Zr8In (I4/mmm) was studied in DFT-PBEsol (remark: without LO-TO splitting), where its top optical phonon equals 180 cm⁻¹.

Within DFT-r2SCAN, Ga2Al2AsSb3 (P3m1, #156) ((11-20)-plane biaxial strain: +2%) is found to have a calculated band gap of 0.00 eV.

Within DFT (LDA), Zn2Cd2SeS3 (P1) is found to have a volume of 21.0 Å³ per atom.

Within DFT-r2SCAN, NiAs-type TiSe (P63/mmc) (+1% biaxial strain in the (11-20) plane) is found to have a density of states within about 0.2 eV of the Fermi level of 0.596 states/eV per atom, an energy relative to the unstrained cell of 2.113 meV/atom and a mean in-plane stress, positive in tension of 2.141 GPa.

NiPdZn2As2 (P-4m2) was studied in DFT-PBEsol (remark: doubtful: the cell and its end members may not have kept one structure), where its energy of mixing from NiZnAs and PdZnAs in the F-43m structure equals -5.107 meV/atom.

Within EAM (force field), TaMo3 (Immm, #71) is found to have a lowest optical phonon at the zone centre (negative if imaginary) of 138.8 cm⁻¹.

Within DFT-PBEsol, Ti2CN (P-3m1, #164) is found to have an energy of formation of -1.44 eV per atom.

Li2TiN2 (P-3m1) (+2.4% uniaxial strain along [1-100]) was studied in rev-vdW-DF2, where its energy relative to the unstrained cell equals 5.116 meV/atom and its uniaxial stress, positive in tension equals 7.542 GPa.

Within DFT (LDA), In4NPAs2 (R3m, #160) ([1-100] axis strained uniaxially by +2%) is found to have a calculated band gap of 0.00 eV.

Within DFT-PBEsol, PbSb2O6-type calcium metaantimonate (P-31m, #162) (under biaxial strain of -4.5% in the (0001) plane, other dimensions fixed) is found to have a calculated smallest direct gap of 4.013 eV.

TaGe2 (I4/mcm) was studied in TPSS, where its calculated band gap equals 0.00 eV. In experiments on TaGe2 (C40, P6222), the band gap is 0 eV (a metal, no gap).

Ga3In2Bi5 (I-4m2, #119) was studied in r2SCAN-L, where its density of states within about 0.2 eV of the Fermi level equals 0.097 states/eV per atom.

Cs2K2BeAs2 (R-3m, #166) was studied in TM, where its energy of formation equals -0.40 eV per atom.

Li2TlAsI6 (R-3, #148) was studied in DFT-HSE06, where its mean electron mass equals 0.52 electron masses.

LaPd2Al (Pmmn, #59) was studied in DFT-r2SCAN, where its density equals 7.457 g/cm³, its mean distance to the nearest neighbour equals 2.715 Å, its lattice constant a equals 4.384 Å, its lattice constant b equals 6.911 Å, its lattice constant c equals 5.567 Å and its mean distance from the La site to its 14 nearest neighbours equals 3.333 Å.

MgCdZnTeSe2 (Pm, #6) was studied in DFT-PBEsol, where its volume equals 27.5 Å³ per atom.

Within SCAN+rVV10, Pb2SeBr2 (R-3m, #166) is found to have a hole mass (harmonic mean over directions) of 0.524 m_e.

Within r2SCAN+D3(BJ)-ATM, TiMoCu2 (Imm2, #44) (at the lattice parameters of TiMoAl2) is found to have a density of states within about 0.2 eV of the Fermi level of 1.176 states/eV per atom and a mean Fermi velocity of 1.785 10⁵ m/s.

Within SCAN, MnIrCoGe (F-43m, #216) (under 3 GPa) is found to have a density of states within about 0.2 eV of the Fermi level of 0.248 states/eV per atom, a mean Fermi velocity of 5.935 10⁵ m/s, a spin polarisation near the Fermi level of 91.15 % and a largest spin moment on one atom of 3.462 μB.

Within DFT-r2SCAN, Na2Sc2SeTe3 (C2, #5) (at the lattice parameters of Na2Ga2SeTe3) (remark: without LO-TO splitting) is found to have a top optical phonon of 301 cm⁻¹.

Within DFT-HSE06, In2Al2P3As (R3m) is found to have a volume of 23.6 Å³ per atom.

Within DFT-PBEsol, LiBa4B3N6 (Im-3m, #229) is found to have a volume of 16.8 Å³ per atom.

HfSnSe2Te2 (P-3m1, #164) was studied in DFT (LDA), where its density of states within about 0.2 eV of the Fermi level equals 0.177 states/eV per atom.

Within rVV10, 2H-tungsten(IV) selenide (P6_3/mmc, #194) ([11-20], [0001] shear strain component = +1.5%) is found to have a lowest optical phonon at the zone centre (negative if imaginary) of 20.47 cm⁻¹, a mean lattice thermal conductivity at 300 K of 30.22 W/(m K), a lattice thermal conductivity across the c axis at 300 K of 44.15 W/(m K), a lattice thermal conductivity along the c axis at 300 K of 2.365 W/(m K) and a mean lattice thermal conductivity at 300 K with a single isotope of each element of 32.31 W/(m K). Measurements on unstrained WSe2 (P63/mmc) find a thermal conductivity of 2 W/(m K) (along c, bulk) and a thermal conductivity of 40 W/(m K) (in the basal plane, 295 K, time-domain thermoreflectance).

Within optB88-vdW, CrB-type YGe (Cmcm) (-1.2% uniaxial strain along [100]) is found to have a lowest optical phonon at the zone centre (negative if imaginary) of 91.79 cm⁻¹.

In7Sn2 (P-31m, #162) was studied in DFT-HSE06 (remark: without LO-TO splitting), where its top optical phonon equals 103 cm⁻¹.

Cs3RbK2Au3Cl3 (Cm) was studied in DFT-r2SCAN, where its mean electronic relative permittivity equals 3.005 and its long-wavelength refractive index (mean over directions) equals 1.733.

Within DFT-r2SCAN, KFe2IO6 (R3, #146) (remark: without LO-TO splitting) is found to have a top optical phonon of 702 cm⁻¹.

Within r2SCAN+rVV10, Y2AlInO6 (Cm, #8) ((100)-plane biaxial strain: -1%) is found to have a calculated smallest direct gap of 3.374 eV.

ZnRh3 (I4/mmm) was studied in optB88-vdW, where its volume equals 14.0 Å³ per atom.

HgCd2Sn2Te5 (Imm2, #44) was studied in v2-sregTM (remark: doubtful), where its density of states within about 0.2 eV of the Fermi level equals 0.256 states/eV per atom.

Sr2SnO2SeS (Cm, #8) ((100)-plane biaxial strain: -0.5%) was studied in PET-OMAD-S (machine-learned potential), where its volume equals 20.2 Å³ per atom.